Crystal  Symmetry  System  Functional  Result  experiment
InTe  Fm3̄m  -3% axial strain in the [001] direction  PET-OMat-S (machine-learned potential)  lowest optical-branch frequency at the BZ center (negative for an imaginary mode) 49.46 cm-1  -
TiO2  P3221  on the lattice of GeO2  PBE  lowest optical-branch frequency at the BZ center (negative for an imaginary mode) 112.3 cm-1; orientationally averaged electronic relative permittivity ε_r,∞ 4.319; orientationally averaged refractive index in the long-wavelength limit 2.078; birefringence (n_e − n_o) 0.091  unstrained TiO2 (P42/mnm): electronic permittivity = 6.34 (average over crystal directions); unstrained TiO2 (anatase, I41/amd): refractive index = 2.6 (at 589 nm, single listed index); unstrained TiO2 (rutile, P42/mnm): size of the birefringence = 0.287 (mean value)
SiGe  Pmm2  +1.5% (001) biaxial strain  PET-MAD-S 1.6 (machine-learned potential)  lowest optical-branch frequency at the BZ center (negative for an imaginary mode) 74.06 cm-1  -
SnGeSe₂  -  atomically thin sheet, in-plane strain: +1%, biaxial  PBEsol  lowest optical-branch frequency at the BZ center (negative for an imaginary mode) 58.19 cm-1  -
Al₂TeSe  -  atomically thin sheet  PET-MAD-S 1.6 (machine-learned potential)  lowest optical-branch frequency at the BZ center (negative for an imaginary mode) 56.23 cm-1  -
NbTaCN  P3m1  -2.4% (101̄0) biaxial strain  PBEsol  lowest optical-branch frequency at the BZ center (negative for an imaginary mode) 97.52 cm-1  -
HfTi2N2O  I4mm  -  PBEsol  lowest optical-branch frequency at the BZ center (negative for an imaginary mode) 134.1 cm-1  -
NiCo₂Fe₃  P4/mmm  -  PET-OMat-S (machine-learned potential)  lowest optical-branch frequency at the BZ center (negative for an imaginary mode) 138.1 cm-1  -